First-principles data

When orthorhombic zinc monoxide in Cmc2<sub>1</sub>, #36 is calculated with DFT-PBEsol, the volume is 11.7 Å³ per atom. Experiment gives ZnO (P63mc) a volume of 11.80 Å³/atom (diffraction).
We ran SevenNet-0 (machine-learned potential) on tetragonal Lu<sub>2</sub>BiAlO<sub>6</sub> in I4/m, #87 and found that its volume is 12.9 Å³ per atom.
When trigonal GaAlBN<sub>3</sub> in P3m1, #156 is calculated with PET-MAD-S 1.6 (machine-learned potential), the volume is 9.3 Å³ per atom.
We ran MACE-MPA-0 (machine-learned potential) on trigonal AlBN<sub>2</sub> in P3m1, #156 ((0001) plane strained biaxially by -1.2%) and found that its volume is 8.1 Å³ per atom.
We ran PET-OMat-S+D3(BJ) (machine-learned potential) on In4PAs2Sb in Pmm2 and found that its volume is 29.3 Å³ per atom.
We ran rVV10 on hexagonal WSnS<sub>4</sub> in P-6m2, #187 and found that its volume is 20.8 Å³ per atom.
When monoclinic ordered Zr<sub>0.5</sub>Ti<sub>0.5</sub>SeTe in P2/m, #10 ((001) plane strained biaxially by -1.6%) is calculated with DFT (LDA), the volume is 24.2 Å³ per atom.
When SnO2 in P3221 is calculated with WC, the volume is 16.9 Å³ per atom. Experiment gives SnO2 (P42/mnm) a volume of 11.92 Å³/atom (diffraction).